Crystal  Space group  System  Theory  Result  expt.
titanium mononitride  Fm-3m  fixed InN cell  DFT-r2SCAN  elastic constant C44 125.7 GPa; Poisson's ratio (Hill average) 0.137  unstrained TiN (cubic, Fm-3m): Poisson's ratio = 0.19
TiSiC2  P3m1  -  MACE-MPA-0 (machine-learned potential)  elastic constant C44 51.51 GPa; Poisson's ratio (Hill average) 0.317; longitudinal speed of sound in a polycrystal 8.877 km/s; transverse speed of sound in a polycrystal 4.592 km/s; elastic Debye temperature 669.5 K  -
ScGaN2  P4/mmm  -  DFT (LDA)  elastic constant C44 160.0 GPa  -
B2 cobalt aluminide  -  -  DFT-r2SCAN  elastic constant C44 163.0 GPa; Poisson's ratio (Hill average) 0.225; longitudinal speed of sound in a polycrystal 7.715 km/s; transverse speed of sound in a polycrystal 4.594 km/s; elastic Debye temperature 676.1 K  Debye temperature = 630 K (calorimetric, adiabatic low-temperature calorimetry)
Pd-Cu compound Pd3Cu  I4/mmm  -  EAM (force field)  elastic constant C44 75.23 GPa; Poisson's ratio (Hill average) 0.374; longitudinal speed of sound in a polycrystal 4.662 km/s; transverse speed of sound in a polycrystal 2.094 km/s; elastic Debye temperature 291.0 K  -
B1 Ga5 N4 P2  P3m1  -  PET-OMAD-S (machine-learned potential)  elastic constant C44 69.51 GPa; Poisson's ratio (Hill average) 0.270; Vickers hardness (empirical estimate) 11.97 GPa; longitudinal speed of sound in a polycrystal 6.959 km/s; transverse speed of sound in a polycrystal 3.904 km/s; elastic Debye temperature 554.4 K  -
Mg4SSeTe2  P-42m  -  PET-OMat-S+D3(BJ) (machine-learned potential)  elastic constant C44 17.83 GPa; Poisson's ratio (Hill average) 0.367; longitudinal speed of sound in a polycrystal 4.305 km/s; transverse speed of sound in a polycrystal 1.973 km/s; elastic Debye temperature 217.6 K  -
Co-Ni-Cu-Hg compound Co3NiCu3Hg  P-6m2  -  PET-OMat-S (machine-learned potential)  elastic constant C44 42.01 GPa  -